Crystal & Space group & Case & Method & Remark & Result & lab value \\
\hline
AuBa$_2$P & - & film with its surfaces parallel to the (110) planes, about 8 Å thick (on the ordered crystal's own axes), with Sb for the outermost P & GGA-PBEsol & - & thickness between the outermost atoms 5.818 Å; nearest-neighbor distance between a substituted site and the rest of the film 3.390 Å & - \\
ordered Mg$_{0.5}$Zn$_{0.5}$SnAs$_2$ & I$\bar{4}$ & Si dopant on an As site ($\mathrm{Si_{As}}$), 1 in 16 & GGA-PBEsol & - & ΔE$_{sub}$ 1.43 eV & - \\
WMoZr$_3$ & Cmcm & - & r²SCAN & - & calculated density 9.305 g/cm³; mean nearest-neighbour distance 2.838 Å; lattice constant a 4.801 Å; b 17.15 Å; c-axis length 4.800 Å; avg. distance from W to its 8 NNs 2.888 Å & - \\
La$_2$MgGe$_2$ & P4/mbm & - & r²SCAN & - & lattice constant a 7.614 Å; c-axis length 4.510 Å & a = 7.591, c = 4.486 Å (powder X-ray diffraction) \\
TlCl2Br & Cm & sheet, 2 layers & HSE06+D3 & - & cleavage energy E$_{cl}$ 0.13 J m⁻² & - \\
ordered PbS$_{0.5}$Se$_{0.5}$ & Pmmm & - & HSE03 & - & calculated maximum gap around the Fermi energy 0.651 eV; calculated electronic gap between occupied and empty levels 0.651 eV & PbS0.5Se0.5 (alloy, Fm-3m): band gap = 0.33 eV (300 K) \\
Ti2WMoTe8 & Pmm2 & Ta substituting for Mo, 1 in 4 & BEEF-vdW & - & N(E) within ~0.4 eV of E$_F$ 0.734 states/eV per atom & - \\
InIr$_2$Sc & Fm$\bar{3}$m & neutral Sc on the In site ($\mathrm{Sc_{In}}$), 32-atom cell & vdW-DF3-opt2 & doubtful: the average over energy may be far from the value at the Fermi level itself, and can even change the other way & N(E) within ~0.4 eV of E$_F$ 0.328 states/eV per atom & - \\
Bi$_3$InTe$_4$(100) slab & I4/mmm & 9.6 Å film & GGA-PBEsol & - & surface energy σ 0.24 J m⁻² & - \\
ZnAg$_5$Mg & P4/mmm & neutral Ag vacancy ($\mathrm{V_{Ag}}$) (12-fold site), 28-atom cell, from the pure elements & PET-OMat-S (machine-learned potential) & - & ΔE$_f$ 0.88 eV & - \\
Al$_4$Ga$_3$BN$_8$ & Cm & - & TASK & - & calculated maximum gap around the Fermi energy 4.143 eV; calculated electronic gap between occupied and empty levels 4.143 eV & - \\
ZnNi$_2$Mn & Fm$\bar{3}$m & - & HSE & - & net magnetization 1.30 μB per atom & - \\
K4In4As3P & P1 & - & GGA-PBEsol & doubtful: it relaxed to a cell whose proportions differ from the given one's by over 8% & average electron effective mass 0.17 m_e & - \\
YNiCuZn & R3m & - & GGA-PBEsol & without LO-TO splitting & highest-frequency Γ mode without LO–TO splitting 248 cm⁻¹ & - \\
LaYNi2Ge4 & Amm2 & - & r²SCAN & - & volume per atom 18.5 Å^3/atom & - \\
SnCu$_2$Cl$_6$ & - & free-standing 2D crystal & HSE12s & - & conduction band minimum below the vacuum level 4.42 eV & - \\
PtSnZrS$_6$ & Cm & free-standing 2D crystal, 1 layer & HSE & - & average electron effective mass 0.84 m_e & - \\
Al$_3$CrLa$_3$Ge$_2$(10$\bar{1}$0) slab & P$\bar{6}$2m & 6.2 Å film & HSE & - & work function φ 2.72 eV & - \\
Ga$_2$PtRh$_3$ & P2/m & neutral O in an interstitial position ($\mathrm{O_{i}}$), 24-atom cell & GGA-PBEsol & - & N(E) within ~0.4 eV of E$_F$ 0.681 states/eV per atom & - \\
ordered In$_{0.125}$Ga$_{0.375}$Al$_{0.5}$Sb$_{0.125}$As$_{0.875}$ & P1 & - & r²SCAN & - & average electron effective mass 0.09 m_e & - \\
Ga$_4$SiO$_8$(001) slab & C2/m & 22.6 Å film & HSE & - & calculated electronic band gap 2.93 eV & - \\
Al$_5$Ga & P$\bar{6}$m2 & - & PBEsol+D3(BJ) & - & N(E) within ~0.4 eV of E$_F$ 0.381 states/eV per atom & - \\
La$_6$Te$_3$SeS$_2$(010) slab & C2/m & 6.4 Å film & PET-MAD-S 1.6 (machine-learned potential) & - & surface energy σ 0.97 J m⁻² & - \\
Mg5Zn3 & C2/m & Ga substituting for Zn (next to 8 Mg and 4 Zn), 1 in 12 & GGA-PBEsol & doubtful & ΔE$_{sub}$ -0.11 eV & - \\
Ag$_3$Pd$_{12}$V & P4/mmm & neutral Pd vacancy ($\mathrm{Vac_{Pd}}$) (site 2 of 5), 32-atom cell & r²SCAN & - & N(E) within ~0.4 eV of E$_F$ 0.919 states/eV per atom & - \\
Ga$_3$PtSr$_3$Ge$_2$ & P31m & neutral Ge vacancy ($\mathrm{V_{Ge}}$), 27-atom cell, from the pure elements & SevenNet-l3i5 (machine-learned potential) & - & ΔE$_f$ 0.40 eV & - \\
B2PSb & R3m & (11-20) surface, 5.2 Å film & sX-LDA & - & calculated electronic band gap 0.00 eV & - \\
HgCd$_3$Mg$_2$Te$_6$ & P$\bar{4}$m2 & neutral Mg self-interstitial ($\mathrm{Mg_{i}}$), 24-atom cell, from the pure elements & DFT-LDA & doubtful: it includes the strain energy of another functional's geometry & ΔE$_f$ -0.59 eV & - \\
Ga$_5$InAs$_4$Sb$_2$ & P3m1 & neutral As on the Ga site ($\mathrm{As_{Ga}}$) (site 2 of 5), 36-atom cell & r²SCAN & - & average outward relaxation of the first-neighbor shell around the defect 0.124 Å; maximum host-atom displacement 0.242 Å & - \\
ordered Sb$_2$S$_{0.5}$Te$_{2.5}$ & Cm & - & SevenNet-0+D3(BJ) (machine-learned potential) & - & K$_0$ 41 GPa & - \\
Ca$_3$Sb$_2$P & P6$_3$ & - & r²SCAN & - & N(E) within ~0.4 eV of E$_F$ 0.096 states/eV per atom; alloy formation enthalpy from the P$\bar{6}$2m parent compounds CaP and CaSb 58.53 meV per atom & - \\
V$_7$Ta$_6$(10$\bar{1}$1) slab & R$\bar{3}$m & 8.5 Å film & PET-OMat-S (machine-learned potential) & - & surface energy σ 2.55 J m⁻² & - \\